{"compound": "CdZnO2", "space_group": "Pmc21", "system": "+0.75% biaxial strain in the (010) plane", "method": "PBEsol", "maximum distance from Cd to its first-shell neighbors [Å]": 2.221, "out-of-plane strain ε_⊥ for the (010) orientation [%]": -0.965}
{"compound": "tellurium-I", "system": "-0.75% strain applied along the [11-20] axis", "method": "PBE", "average volume per atom [A^3/atom]": 35.2, "lab value": "unstrained Te (P3121): volume 33.94 Å³/atom (diffraction)"}
{"compound": "Al1 In1 N1 Sb1", "space_group": "Cm", "system": "+1% (010) biaxial strain", "method": "PBEsol", "remark": "doubtful", "E_strained − E_unstrained [meV atom⁻¹]": 0.874}
{"compound": "iron monoantimonide (FeSb)", "space_group": "P6_3/mmc", "system": "AFM stacking of FM (10-10) layers", "method": "SCAN", "electronic DOS in a window of about ±0.4 eV centered on the Fermi energy [states/eV per atom]": 0.649, "maximum spin magnetic moment on a single atom [μ_B]": 2.300}